Q: What does DFT-HSE06 give for LiBaSrO6At (F-43m) (remark: doubtful)?
A: The harmonic average of the effective mass of holes over crystal directions is 1.344 m₀.

Q: What does DFT-r2SCAN give for Zr3Ni4Zn2 (C2/m)?
A: The average volume per atom is 15 Å³/atom.

Task: estimate the DFT (LDA) result for cubic scandium fluoride (uniaxially strained by -2% along [110]).
Answer: average volume per atom 16 Å³/atom
In the lab, unstrained ScF3 (Pm-3m) shows a volume of 16.15 Å³/atom (300 K, diffraction).

Q: What does PBEsol+SOC give for Pb$_2$CaNSb (P4/mmm)?
A: The calculated bandgap is 0.0 eV.

Q: What does PET-OMat-S (machine-learned potential) give for InMnGe (P4/nmm)?
A: The Hill shear modulus is 40.96 GPa, the Hill-averaged Young's modulus is 99.40 GPa, the elastic constant C$_{11}$ is 91.05 GPa, the elastic constant C$_{12}$ is 41.64 GPa, the elastic constant C$_{13}$ is 25.97 GPa and the elastic constant C$_{33}$ is 158.9 GPa.

Q: What does DFT-PBEsol give for Co$_5$PdNi$_2$ (R3m) (at 5 GPa)?
A: The calculated bandgap is 0.0 eV.

Task: estimate the WC result for Co3Pt (P-6m2).
Answer: total magnetic moment per atom 1.3 μB/atom

Task: estimate the MS-PBEl result for Al4Pt2CoTa (P4/mmm, tetragonal) (remark: doubtful: it includes the strain energy of another functional's geometry).
Answer: ΔH$_f$ -0.6 eV/atom

Q: What does DFT-PBEsol give for W$_2$Ir$_3$Co$_3$ (P$\bar{6}$m2) (-0.75% biaxial strain parallel to (11$\bar{2}$0))?
A: The D(E) averaged from about 0.2 eV below to about 0.2 eV above E$_F$ is 0.687 states/eV per atom, the electron spin polarization in an energy window around E$_F$ is 7.54 %, the maximum local spin moment is 0.506 μ_B, the strain energy is 3.144 meV per atom and the avg. in-plane stress (+ = tension) is -5.049 GPa.

Q: What does DFT-PBEsol give for Mg$_2$GaAl$_3$O$_8$ (R3m)?
A: The elastic constant C$_{33}$ is 360.7 GPa, the elastic constant C$_{44}$ is 83.61 GPa, the Voigt-Reuss-Hill Poisson ratio ν$_{VRH}$ is 0.274, the longitudinal wave velocity of the polycrystalline aggregate is 8.918 km s⁻¹, the transverse elastic wave velocity in the polycrystal is 4.973 km s⁻¹ and the elastic-constant Debye temperature T$_D$ is 774.8 K.

Task: estimate the MACE-MPA-0+D3(BJ) (machine-learned potential) result for GeH$_3$BCl$_5$NSi (P2$_1$/m).
Answer: softest optical mode frequency at q = 0 (negative if unstable) 14.33 1/cm

Q: What does r2SCAN+D3(BJ)-ATM give for Ag$_4$Au$_4$Al (Cm)?
A: The average volume per atom is 17 Å³/atom.

Task: estimate the r2SCAN+D3(BJ) result for VCu$_8$ (I4/mmm) (with the lattice vectors of VRh$_8$).
Answer: calculated bandgap 0.0 eV

Task: estimate the SevenNet-l3i5 (machine-learned potential) result for MgAl$_2$SnO$_6$ (R3).
Answer: bulk modulus 180 GPa

Task: estimate the r2SCAN+rVV10 result for PtMo$_2$Se$_2$Te$_4$ (P$\bar{6}$m2) ((0001) in-plane biaxial strain of +2%, no out-of-plane cell relaxation).
Answer: ⟨d$_{NN}$⟩ 2.679 Å, minimum first-shell coordination distance d$_{min}$ of Te 2.742 Å and longest Te–neighbour distance in the first coordination sphere 2.742 Å

Task: estimate the DFT-HSE06 result for PrMo$_2$Si$_2$C (P4/mmm) (-2.25% biaxial strain parallel to (001)) (remark: 4f levels left out).
Answer: calculated bandgap 0.0 eV

Q: What does optB88-vdW give for TaNb$_4$VC$_3$ (Cm)?
A: The D(E) averaged from about 0.2 eV below to about 0.2 eV above E$_F$ is 0.429 states/eV per atom.

Q: What does MACE-MPA-0 (machine-learned potential) give for Ba$_2$Al$_3$GaSe$_8$ (Pm)?
A: The ΔH$_f$ is -1.3 eV/atom.

Q: What does MS0 give for Sc4PAsBi2 (Imma) (C2/m order with 62% unlike pairs)?
A: The D(E) averaged from about 0.4 eV below to about 0.4 eV above E$_F$ is 0.195 states/eV per atom.

Q: What does DFT-r2SCAN give for ZrMo$_3$ (Fm$\bar{3}$m)?
A: The crystallographic density D$_x$ is 9.348 g/cc, the ⟨d$_{NN}$⟩ is 2.796 Å, the lattice constant a is 6.458 Å and the mean bond length between the Zr site and its 8 nearest neighbours is 2.796 Å.

Q: What does MS1 give for C$_8$H$_{10}$N$_2$O$_6$ (P1) (remark: doubtful: it includes the strain energy of another functional's geometry)?
A: The ΔH$_f$ is -0.5 eV/atom.

Q: What does GAM give for In3Ga4Sb3As4 (R3m) (at 1.5 GPa)?
A: The average volume per atom is 29 Å³/atom.

Task: estimate the SCAN+rVV10 result for WFeNi$_6$ (P4/mmm).
Answer: D(E) averaged from about 0.2 eV below to about 0.2 eV above E$_F$ 0.915 states/eV per atom, electron spin polarization in an energy window around E$_F$ -12.79 % and maximum local spin moment 3.275 μ_B

Task: estimate the DFT-PBEsol result for La$_2$AsTe (P6$_3$/mmc).
Answer: crystallographic density D$_x$ 6.461 g/cc, ⟨d$_{NN}$⟩ 3.076 Å, lattice constant a 4.345 Å, c 15.10 Å and mean bond length between the La site and its 6 nearest neighbours 3.145 Å

Task: estimate the r2SCAN+D3(BJ) result for Ga$_4$Al$_4$Te$_3$SeS$_4$ (P3m1) (uniaxially strained by -4.5% along [11$\bar{2}$0]).
Answer: strain energy 16.04 meV per atom and uniaxial stress (tension positive) -4.636 GPa

Task: estimate the PBEsol+DMFT result for Mn$_3$PbGe$_2$ (P6/mmm).
Answer: largest paramagnetic-state d-shell local moment at long times 1.962 μ_B and maximum short-time (τ = 0) d-shell moment 2.615 μ_B

Q: What does DFT (LDA) give for CsGeO$_6$I (P312)?
A: The ΔH$_f$ is -1.3 eV/atom.

Q: What does DFT-HSE06 give for L10 NiFe (P4/mmm) (+4.5% shear strain between [001] and [110])?
A: The calculated bandgap is 0.0 eV.

Task: estimate the DFT-r2SCAN result for Y2WMoGe2C (Cm) (on the lattice of Y2WMoSi2C).
Answer: D(E) averaged from about 0.2 eV below to about 0.2 eV above E$_F$ 0.232 states/eV per atom

Task: estimate the optB88-vdW result for TaPd$_5$Si (P4/mmm).
Answer: ΔH$_f$ -0.5 eV/atom

Q: What does WC give for Ti$_2$MoAl (P4/mmm)?
A: The calculated bandgap is 0.0 eV.

Task: estimate the BEEF-vdW result for Hf$_2$WPt (P4/mmm).
Answer: calculated bandgap 0.0 eV